Simulation summary

Calculations on WCo2 (C2/m) (at 3 GPa) with DFT-r2SCAN yield a DOS within ~0.2 eV of E<sub>F</sub> of 0.999 states/eV per atom.
Calculations on Pt<sub>8</sub>Ni (I4/mmm, No. 139) with DFT-r2SCAN (remark: doubtful: it includes the strain energy of another functional's geometry) yield an enthalpy of formation of -0.04 eV per atom.
With DFT-r2SCAN, we obtain for Pd<sub>7</sub>Ge (Fm-3m, No. 225) ((001) in-plane biaxial strain of +2.4%, no out-of-plane cell relaxation) an average distance from each atom to its closest neighbor of 2.794 Å, a shortest Ge–X distance (X in the first shell) of 2.794 Å and a first-shell Ge bond distance (max.) of 2.827 Å.
With DD-r²SCANH, we obtain for C<sub>14</sub>H<sub>8</sub>S<sub>2</sub> (P2<sub>1</sub>/c, No. 14) (at the lattice parameters of C<sub>14</sub>H<sub>8</sub>Se<sub>2</sub>) a calculated bandgap energy of 4.70 eV. Experiment gives unstrained C14H8S2 (P21/c) an optical gap of 3.25 eV (powder, absorption edge in diffuse reflectance).